Calculated properties

Formula & Symmetry & Method & Remark & Volume [Å³ per atom] & measured \\
\hline
orthorhombic BaCa$_{2}$Zn$_{11}$ & Immm, no. 71 & GGA-PBEsol & - & 18 & - \\
trigonal strontium zinc oxide & P3$_{1}$21, no. 152 & r²SCAN & - & 15 & SrZnO2 (Pnma): volume 13.90 Å³/atom (diffraction) \\
rhombohedral barium hafnium sulfide & R$\bar{3}$c, no. 167 & r²SCAN & - & 25 & - \\
Ir2Co3Ag & P3m1 & SevenNet-0 (machine-learned potential) & - & 13 & - \\
LiZrPtGa & F-43m & GGA-PBEsol & - & 15 & - \\
Y4SiPTe2 & P2/m & GGA-PBEsol & - & 26 & - \\
orthorhombic CrCo$_{2}$ & Cmcm, no. 63 & MEAM (force field) & - & 11 & - \\
tetragonal aluminum sulfide & I4$_{1}$md, no. 109 & SevenNet-0 (machine-learned potential) & - & 25 & - \\
monoclinic Ag$_{2}$AlTe$_{3}$ & Cc, no. 9 & PET-OMat-S (machine-learned potential) & - & 32 & - \\
tetragonal CaCuCl$_{4}$ & I4/mcm, no. 140 & GGA-PBEsol & - & 22 & - \\
tetragonal Sc$_{2}$RhPd & P4/mmm, no. 123 & MACE-MPA-0 (machine-learned potential) & - & 17 & - \\
cubic MgCd$_{3}$Ir$_{4}$Rh$_{4}$Al$_{4}$ & P$\bar{4}$3m, no. 215 & GGA-PBEsol & - & 15 & - \\
monoclinic SrMn$_{2}$F$_{6}$ & C2/m, no. 12 & HSE & not the ground state & 16 & - \\
orthorhombic MnCr$_{2}$TeO$_{8}$ & Cmmm, no. 65 & GGA-PBEsol & not the ground state & 10 & - \\
PrRuSi2 & P21/m & GGA-PBEsol & - & 18 & volume 18.32 Å³/atom (diffraction) \\
hexagonal Ti$_{3}$Cu$_{2}$In$_{3}$ & P$\bar{6}$2m, no. 189 & r²SCAN+rVV10 & - & 17 & - \\